Computed values

r²SCAN gives B4N2PAs [P3m1, no. 156] a volume of 9 Å³/atom.
r²SCAN+D3(BJ) gives C4H4GaI3N2 [P-1, no. 2] a volume of 19 Å³/atom. Measurements on C4H4GaI3N2 (P-1) find a volume of 19.56 Å³/atom (123 K, diffraction).
PBEsol predicts that Ge2PbC2 [Ima2, no. 46] has a volume of 17 Å³/atom.
MACE-MPA-0+D3(BJ) (machine-learned potential) gives Al2SSe2 [I4_1md, no. 109] (at 2 GPa) a volume of 25 Å³/atom.
Stillinger-Weber (force field) predicts that zinc sulfide (ZnS) [P3m1, no. 156] has a volume of 20 Å³/atom. Experimentally, ZnS (4-layer polytype, P63mc) has a volume of 19.81 Å³/atom (diffraction).
PBEsol predicts that IrBa3O5 [Immm, no. 71] has a volume of 16 Å³/atom.
PBEsol gives NbTa3Sc4O16 [C2, no. 5] a volume of 12 Å³/atom.
r²SCAN gives BeSiSb2 [Aem2, no. 39] a volume of 25 Å³/atom.
SevenNet-0 (machine-learned potential) predicts that Pb2Ir3Co3Ca4 [R-3m, no. 166] has a volume of 19 Å³/atom.
r²SCAN predicts that LiBaP [P6_3/mmc, no. 194] has a volume of 26 Å³/atom.
r²SCAN gives MoCr4 [R-3m, no. 166] a volume of 12 Å³/atom.
r²SCAN+rVV10 predicts that Sn3Si3C4Ge2 [P3m1] (at 3 GPa) has a volume of 16 Å³/atom.